According to PET-MAD-S 1.6 (machine-learned potential), Zr2TaC2N (space group I4/mmm) has a bulk elastic modulus of 220 GPa.

According to DFT (PBE), ordered Hf0.5Ti0.5O2 (001) (space group P2/c, No. 13) (5.0 Å thick film) has a computed lowest direct band-gap energy E_dir of 2.850 eV.

In experiments on the (100) surface of Ga2O3 (C2/m), the electron affinity is 4 eV (single crystal, (100) face, photoemission spectroscopy). At the PBE+D3(BJ) level, beta-Ga2O3 (100) (18.2 Å thick film) shows an EA of 5.2 eV.

At the PBE+D3(BJ) level, ordered In0.8Al0.2P0.8Sb0.2 (space group I-4, No. 82) shows a formation energy from the elements of -0.2 eV per atom.

In experiments on Ti (P63/mmc), the mean surface energy is 1.7 J/m². According to MEAM (force field), the (001) surface of Ti (space group Fm-3m) (16.2 Å film) has a surface energy per unit area of 2.5 J/m².

At the HSE06@PBE level, NaLaO2 (space group R-3m, No. 166) shows a computed lowest direct band-gap energy E_dir of 5.924 eV.

According to r2SCAN+rVV10, chlorine incorporated on the selenium sublattice (ClSe) (site 3 of 3) in ordered Hf0.5Ti0.5S0.5Se1.5 (space group P3m1, No. 156) (1/12 substitution) (remark: doubtful: it includes the strain energy of another functional's geometry) has a substitution energy of -0.9 eV.

According to DFT (PBEsol), the (110) surface of gamma-TiAl (space group P4/mmm) (9.9 Å film) has a near-Fermi-level density of states (DOS, window half-width ≈ 0.2 eV) of 0.886 states/eV per atom.

According to DFT (PBEsol), CoNiAl2 (001) (space group P21, No. 4) (9.1 Å thick film) has a near-Fermi-level density of states (DOS, window half-width ≈ 0.2 eV) of 0.639 states/eV per atom.

At the HSE06 hybrid DFT level, ordered WS1.5Se0.5 (space group Cm, No. 8) shows a computed E_gap of 1.4 eV.

According to r2SCAN meta-GGA, ordered Al0.25In0.75N (space group P-43m, No. 215) has an average volume per atom of 14 Å³/atom.

According to DFT (PBE), RhCuAl4 (100) (space group I422, No. 97) (12.1 Å thick film) (remark: doubtful) has a near-Fermi-level density of states (DOS, window half-width ≈ 0.2 eV) of 0.450 states/eV per atom.

Measurements on undoped ZnTe (zincblende, F-43m) find a band gap of 2.28 eV (300 K). At the vdW-DF-cx level, silver incorporated on the zinc sublattice (AgZn) in cubic ZnTe (1/16 substitution) shows a computed maximum gap around the Fermi energy of 1.393 eV and a computed energy of the lowest unoccupied state relative to the highest occupied state of 0.000 eV.

At the DFT (PBEsol) level, ordered Cd0.5Zn0.5F2 (space group Cmmm, No. 65) shows a computed E_gap of 2.9 eV.

At the r2SCAN meta-GGA level, ordered Ge0.25Si0.75 (100) (space group C2, No. 5) (13.5 Å thick hydrogen-passivated film) shows a computed E_gap of 0.2 eV.

At the r2SCAN meta-GGA level, Al4N2SbP (space group Pm) shows a near-Fermi-level density of states (DOS, window half-width ≈ 0.4 eV) of 0.112 states/eV per atom.

Experimentally, Ga0.5In0.5As (alloy, F-43m) has a band gap of 0.72 eV (polycrystal, 300 K, direct, n = 5e16 to 2.5e18 cm-3, photoconductivity). At the HSE06 hybrid DFT level, CuPt-ordered Ga0.5In0.5As shows a computed lowest direct band-gap energy E_dir of 0.480 eV.

According to HSE06+D3(BJ), Mg6SeS2Te3 (space group P-62m, No. 189) has a computed E_gap of 1.8 eV.

According to PET-OMat-S (machine-learned potential), a neutral silicon antisite on the carbon site (SiC) (next to 1 Nb and 3 Si) in NbSiC2 (space group P63mc, No. 186) (32 atoms per supercell, pure elements as reference) has an energy of formation of 1.7 eV.

At the DFT (PBEsol) level, ordered K0.25Rb0.75NaTe (space group P-43m, No. 215) shows an ε∞ (isotropic average) of 3.988, a long-wavelength refractive index n∞ averaged over polarisation directions of 1.997 and a ne − no of 0.000.

According to SevenNet-0 (machine-learned potential), IrPdSi2 (100) (space group Pmn21, No. 31) (7.0 Å thick film) has a surface energy per unit area of 1.0 J/m².

In the lab, GaAs (F-43m) shows a surface energy of 0.76 J/m² ((110) face, fracture surface energy). At the PET-OMAD-S+D3(BJ) (machine-learned potential) level, wurtzite GaAs (10-10) (space group P63mc, No. 186) (3.5 Å thick film) shows a surface energy per unit area of 0.7 J/m².

At the DFT (PBEsol) level, gold incorporated on the palladium sublattice (AuPd) in PtPdSi2 (space group P21/m, No. 11) (ε_biaxial = -3%, strain plane (010) in the ordered-cell basis, doping level 1/8) shows a unit-cell edge length a of 5.376 Å, a lattice constant b of 3.714 Å, a lattice parameter c of 5.799 Å, a doped-site bond distance d_avg, averaged over the 10 nearest neighbours of 2.668 Å and a ΔV_atom/V_atom of 0.758 %.

According to DFT-LDA, a neutral titanium monovacancy (VTi) (site 1 of 2) in Pb3ZrTi2O9 (space group P4mm, No. 99) (supercell of 30 atoms) (remark: doubtful: the moment doesn't fit the electron count, so bands are partly filled on this k-mesh) has a total magnetization of the cell of 1.094 μB and a highest spin moment of any atom of 0.597 μB.